Simulation summary

r2SCAN run on AlN (P4_2/mnm, no. 136), +3% uniaxial strain along [110], other dimensions held finished: average nearest-neighbour interatomic distance = 1.878 Å, min. N–1NN distance = 1.870 Å, largest N–ligand distance in the first coordination shell = 1.932 Å
r2SCAN run on Cs2CaCd2Se4 (C2/m, no. 12) finished: min. Cd–1NN distance = 2.583 Å, largest Cd–ligand distance in the first coordination shell = 2.779 Å
WC run on double perovskite LiLa2NbO6, +1% biaxial strain in the (001) plane, other dimensions held finished: calculated E_gap = 3.39 eV
HSE06 run on IrPd5As (P4/mmm, no. 123) finished: DOS within ~0.2 eV of EF = 0.410 states/eV per atom, spin polarisation of the electronic states near the Fermi level = -2.12 %, largest local spin magnetic moment μ_spin = 1.360 μB
PBEsol run on Ti6Nb4CoPd (I4/mmm, no. 139) finished: lowest optical phonon frequency at Γ (imaginary shown as negative) = 76.07 cm⁻¹
AM05 run on HgZn3Te2S2 (Cm, no. 8) finished: atomic volume = 25.1 Å3/atom
PBEsol run on Sc2ZrZn3 (P4/mmm) finished: atomic volume = 17.9 Å3/atom
MS-PBEl run on Nb2GeC MAX phase finished: heat of formation = -0.59 eV per atom
BEEF-vdW run on LaAg3Zn2 (P6/mmm) finished: heat of formation = -0.21 eV per atom
r2SCAN run on Ir2PdLi3 (Cmmm), on the lattice of Ir2PdZn3 finished: lowest optical phonon frequency at Γ (imaginary shown as negative) = 22.03 cm⁻¹
r2SCAN run on Mg3GaN (Pm-3m, no. 221) finished: lowest optical phonon frequency at Γ (imaginary shown as negative) = 162.3 cm⁻¹, λ = 0.325, conduction-electron mean free path at 300 K = 12.87 nm
r2SCAN run on CaO (P6_3/mmc, no. 194) (remark: without LO-TO splitting) finished: highest-frequency Γ mode without LO–TO splitting = 535 cm⁻¹; vs observed: CaO (Fm-3m): highest zone-centre phonon 295 cm⁻¹ (infrared dielectric response)
PBEsol run on W2Si (P-3m1, no. 164) finished: ρ0λ within the basal plane = 7.050 10⁻¹⁶ Ω m², bulk resistivity × MFP, c direction = 5.370 10⁻¹⁶ Ω m²
N12 run on Sr3AsCl3 (Pm-3m, no. 221) finished: atomic volume = 31.4 Å3/atom
HSE06 run on LuNbSe4 (C2/c, no. 15) finished: calculated E_gap = 0.25 eV
HSE06 run on NbCoCuAl (F-43m) (remark: doubtful: it includes the strain energy of another functional's geometry) finished: heat of formation = -0.16 eV per atom
r2SCAN run on V2MoO8 (Cmm2, no. 35), +2% biaxial strain in the (001) plane, other dimensions held (remark: without LO-TO splitting) finished: highest-frequency Γ mode without LO–TO splitting = 999 cm⁻¹
PBEsol run on Cu2Al3 (P-3m1, no. 164) (remark: without LO-TO splitting) finished: highest-frequency Γ mode without LO–TO splitting = 355 cm⁻¹
HSE06 run on Pb7Se2Te5 (C2/m, no. 12) (remark: doubtful) finished: orientationally averaged effective hole mass (harmonic average) = 0.121 mₑ
r2SCAN run on Y6Zn3HgIn2 (I4mm, no. 107) finished: atomic volume = 24.4 Å3/atom
HSE06 run on B19 TiAu (Pmma), -3% biaxial strain in the (100) plane finished: calculated E_gap = 0.00 eV
r2SCAN run on BaCdSn (P6_3/mmc, no. 194) finished: heat of formation = -0.67 eV per atom
PBEsol run on TaNbW2C3 (R3m) finished: bulk elastic modulus = 314 GPa
PBEsol run on PdNiGe (P4/nmm) finished: bulk resistivity × MFP, c direction = 31.50 10⁻¹⁶ Ω m²
r2SCAN+SOC run on Li2MgGeSe2S2 (C2) finished: alloy formation enthalpy from the I-4 parent compounds Li2MgGeS4 and Li2MgGeSe4 = 5.013 meV atom⁻¹
CHGNet 0.3.0+D3(BJ) (machine-learned potential) run on LaIBr2 (Cmc21), +2% uniaxial strain along [100], other dimensions held (remark: doubtful: it relaxed to a cell whose proportions differ from the given one's by over 8%; without LO-TO splitting) finished: highest-frequency Γ mode without LO–TO splitting = 117 cm⁻¹
SevenNet-0 (machine-learned potential) run on K3Au2I (P4/mmm) finished: Hill shear modulus = 7.38 GPa, VRH Young's modulus = 18.95 GPa, elastic stiffness constant C11 = 27.10 GPa, elastic stiffness constant C12 = 7.37 GPa, elastic stiffness constant C13 = 9.62 GPa, elastic stiffness constant C33 = 24.19 GPa
LDA run on In2SbBi (P-4m2) finished: atomic volume = 34.7 Å3/atom
r2SCAN run on AgSc2AsSe2 (I-4m2, no. 119), +2% uniaxial strain along [100] finished: calculated lowest direct band-gap energy E_dir = 1.818 eV
r2SCAN run on Al3B2As5 (R3m, no. 160), +1.2% biaxial strain in the (10-10) plane finished: atomic volume = 19.5 Å3/atom
MS2 run on NaCaLuF6 (P3, no. 143) (remark: doubtful: it includes the strain energy of another functional's geometry) finished: heat of formation = -3.66 eV per atom
evGW0@r2SCAN run on KTlIn2Cl4 (P2/m), on the lattice of RbTlIn2Cl4 finished: calculated lowest direct band-gap energy E_dir = 3.791 eV